DFT results

| Compound | Symmetry | System | Theory | Theoretical band gap Eg [eV] | expt. |
|---|---|---|---|---|---|
| Ag2CuPt | P4mm | - | PBEsol+SOC | 0.00 | - |
| B-V2O5 | C2/c | +1.5% shear strain between [001] and [010] | HSE06 | 2.64 | unstrained V2O5 (Pmmn): band gap = 2.06 eV (powder, diffuse reflectance) |
| WNb3S8 | R3m | - | HSE06+D3(BJ) | 0.00 | - |
| Rb2PbZn2S4 | C2/m | - | rSCAN | 1.88 | - |
| BaZnCd3 | I4mm | on the lattice of BaZnIn3 | HISS | 0.00 | - |
| Sc2TeSe | R-3m | - | PBEsol | 0.00 | - |
| SrH2CaO2BrCl | Cm | - | GW (G0W0@PBEsol) | 6.95 | - |
| chalcopyrite CuBSe2 | I-42d | (001) plane strained biaxially by +1.5%, remaining dimensions unchanged | HSE06 | 2.43 | - |
| CdSbP | P3m1 | - | sX-LDA | 0.00 | - |
| Se5S3 | P1 | under 6 GPa | LDA | 0.19 | - |
| RuTaP | F-43m | - | HSE06 | 1.25 | - |
| TiHfSi | Fmmm | - | HSE06 | 0.00 | - |